DFT results

## tetragonal MnFe2Ni (space group P4/mmm), -0.8% (001) biaxial strain
OFR2 results
remark: doubtful
magnetization M: 0.7 μB/atom

## monoclinic RuGaO4 (space group P21/c)
HSE06 results
magnetization M: 0.2 μB/atom

## monoclinic MnCoPd2Ni2 (space group P2/m), under uniaxial strain of +1.5% in the [010] direction
HISS results
remark: doubtful: it relaxed to a cell whose proportions differ from the given one's by over 8%
magnetization M: 1.5 μB/atom

## monoclinic Pt3Ni4 (space group C2/m)
PBEsol results
magnetization M: 0.5 μB/atom

## gamma′-Ni3Al (space group Pm-3m)
vdW-DF2 results
magnetization M: 0.2 μB/atom
lab value: saturation moment per atom 0.0563 μB (magnetization measurement)

## orthorhombic Fe6GaAl5 (space group Cmmm), FM
PBEsol results
magnetization M: 0.3 μB/atom

## orthorhombic VPSiO (space group Pmc21)
PBEsol results
remark: not the ground state
magnetization M: 0.1 μB/atom

## trigonal BaFeSO6 (space group P312)
r²SCAN+SOC results
magnetization M: 0.2 μB/atom

## monoclinic CoNiF5 (space group C2/c)
PBE+U results
magnetization M: 0.3 μB/atom

## UNi2P2 (space group I4/mmm), +2.25% uniaxial strain along [110], other dimensions held
HSE06 results
magnetization M: 0.5 μB/atom

## Fe3Ge (space group Pm-3m), +2% biaxial strain in the (001) plane
PBEsol results
magnetization M: 1.6 μB/atom
lab value: unstrained Fe3Ge (Pm-3m): net moment 1.65 μB/atom (by magnetisation measurements)

## rhombohedral KSmSe2 (space group R-3m)
LDA results
magnetization M: 1.2 μB/atom

## orthorhombic CdSr2MnO5 (space group Immm)
PBEsol results
remark: not the ground state
magnetization M: 0.3 μB/atom

## trigonal W2MoVTe8 (space group P3m1), +1.5% (0001) biaxial strain, out-of-plane dimension fixed
HSE06 results
magnetization M: 0.1 μB/atom

## monoclinic Pt4Ni5 (space group C2/m), FM
PBEsol results
magnetization M: 0.5 μB/atom

## V2Pt2S6TeSe (space group P1), spins alternating (001) planes
rVV10 results
magnetization M: 0.0 μB/atom